We ran DFT (LDA) on tetragonal AgHg₂BSe₄ (I-4, tetragonal) and found that its formation energy is -0.11 eV atom⁻¹.
We ran PBEsol+DMFT on tetragonal Sr₂RuRhGe₂ (P-4m2, tetragonal) and found that its theoretical Eg is 0.00 eV.
When monoclinic Cr₂MoRh₆Pt₃ (C2/m, monoclinic) is calculated with AM05+SOC, the theoretical Eg is 0.00 eV.
When C54 titanium digermanide (-1% (001) biaxial strain) is calculated with DFT-PBEsol, the softest optical mode frequency at q = 0 (negative if unstable) is 98.95 cm^-1.
When HfCo3 (Pm-3m) is calculated with DFT-HSE06 (remark: doubtful: the run may have ended in a false, metastable or unconverged electronic or spin state), the density of states N(E) averaged over approximately EF ± 0.2 eV is 0.445 states/eV per atom, the degree of spin polarisation around EF is 20.03 %, the single-crystal elastic constant C11 is -207.9 GPa, the single-crystal elastic constant C12 is 119.9 GPa, the single-crystal elastic constant C44 is -157.0 GPa and the highest spin moment of any atom is 1.386 μ_B.
When trigonal BaTeWO₆ (P3, trigonal) is calculated with DFT-r2SCAN, the bulk modulus B0 is 48 GPa.
When hexagonal TiPdGe (P-62m, hexagonal) (+1.2% (0001) biaxial strain) is calculated with DFT-r2SCAN, the cell volume per atom is 15.7 Å^3/atom. In the lab, unstrained TiPdGe (P-62m) shows a volume of 15.52 Å³/atom (293 K, diffraction).
When 2H-tungsten disulfide (+1.5% (0001) biaxial strain) is calculated with vdW-DF, the cell volume per atom is 20.2 Å^3/atom. When unstrained WS2 (P63/mmc) is measured, the volume is 17.68 Å³/atom (diffraction).
We ran DFT-HSE06 on tetragonal Li₃BiS₄ (I-42m, tetragonal) and found that its Debye temperature from elastic wave velocities is 239.9 K.
We ran PBEsol+SOC on tetragonal MnFe₂ZnN (P4/mmm, tetragonal) and found that its total magnetic moment per atom is 1.31 μB/atom.
When LiCa2PSe (P4/mmm) (-4.5% biaxial strain in the (001) plane, other dimensions held) is calculated with GW (G0W0 from r2SCAN), the theoretical Eg is 2.64 eV.
When rhombohedral CdBeZn₂S₄ (R3m, rhombohedral) is calculated with DFT-HSE06, the CBM effective mass is 0.23 m₀.
We ran DFT-PBEsol on tetragonal Zn₅OSe₄ (I-4m2, tetragonal) and found that its hole effective mass (harmonic mean over directions) is 0.222 m₀, its modulus of rigidity (Hill average) is 28.98 GPa, its Young's modulus (Voigt–Reuss–Hill average) is 77.00 GPa, its single-crystal elastic constant C11 is 126.4 GPa and its single-crystal elastic constant C12 is 44.93 GPa.
We ran DFT (LDA) on tetragonal palladium(II) selenide (P4₂/mmc, tetragonal) and found that its density of states N(E) averaged over approximately EF ± 0.2 eV is 0.315 states/eV per atom and its average band velocity magnitude at EF is 2.622 10⁵ m/s.
We ran DD-RSH-CAM on orthorhombic tantalum pentoxide (Cmmm, orthorhombic) (+2.4% (010) biaxial strain) and found that its theoretical minimum vertical band gap is 4.689 eV. Experimentally, unstrained Ta2O5 (Amm2) has a band gap of 4.0 eV (powder, diffuse reflectance).
When AlBAsSb (Pmm2) is calculated with PET-MAD-S 1.6 (machine-learned potential), the Debye temperature from elastic wave velocities is 387.4 K.